Compound, Symmetry, Case, Functional, Result, measured
TiNi2Pt, Cmcm, -, r2SCAN, formation energy -0.67 eV per atom, -
GaBeAsTe(11-20) surface, R3m, -, r2SCAN, valence band maximum below the vacuum level 5.33 eV, -
In2TeS4, I4/m, -, HSE06, theoretical VBM–CBM gap 2.39 eV, -
NiMgLi8, P4/nmm, -, r2SCAN, average volume per atom 18.8 Å3/atom, -
NbKTe2, R3m, elements: metals, r2SCAN+rVV10, minimum swap energy ΔE_swap over pairs of unlike atoms 4.16 eV, -
L12 Al3Li(100) surface, -, -, r2SCAN, surface formation energy 1.02 J/m², -
Sr3SiO5, P4/ncc, -, PBEsol, bulk elastic modulus 59 GPa, -
pyrochlore Sc2Si2O7, Fd-3m, compare: structure, RPBE, volume calculated with the RPBE functional 9.54 Å3/atom; ΔEf (RPBE) -2.845 eV per atom, Sc2Si2O7 (C2/m): volume = 11.47 Å³/atom (diffraction)